Compound & Symmetry & Case & Functional & Remark & ω_max(Γ) [1/cm] & lab value \\
\hline
rhombohedral SrCaPt3Zn & R3m, no. 160 & - & r²SCAN & without LO-TO splitting & 218 & - \\
rhombohedral InGaAl2N4 & R-3m, no. 166 & - & r²SCAN & without LO-TO splitting & 749 & - \\
cubic ScZrRuPt & F-43m, no. 216 & -1% (001) biaxial strain & SOGGA & without LO-TO splitting & 258 & - \\
tetragonal TaRu4Al3 & P4/mmm, no. 123 & - & PET-OMat-S (machine-learned potential) & without LO-TO splitting & 339 & - \\
tetragonal O (oxygen) & P4_2/mnm, no. 136 & - & HSE06+D3(BJ) & without LO-TO splitting & 1696 & - \\
ZrAgAl2 & P4/mmm & - & PET-OMAD-S (machine-learned potential) & without LO-TO splitting & 307 & - \\
ScMoN3 & Ama2 & - & PBEsol & without LO-TO splitting & 903 & - \\
tetragonal PbMoSe4 & I4_1/a, no. 88 & - & r²SCAN & without LO-TO splitting & 333 & - \\
trigonal Pt3Au2 & P-3m1, no. 164 & +2% (11-20) biaxial strain & EAM (force field) & without LO-TO splitting & 139 & - \\
ε-indium monoselenide & - & +1% strain applied along the [11-20] axis & LDA & without LO-TO splitting & 230 & unstrained InSe (P-6m2): highest zone-centre phonon = 226 cm⁻¹ (Raman scattering) \\
tetragonal FeSi2 (iron disilicide) & P4/mmm, no. 123 & - & PBEsol & without LO-TO splitting & 553 & - \\
tetragonal SiC (silicon carbide) & P4_2/mnm, no. 136 & - & GFN1-xTB (tight binding) & without LO-TO splitting & 764 & SiC (3C (zinc blende), F-43m): highest zone-centre phonon = 797.5 cm⁻¹ (292 K, FTIR reflectance) \\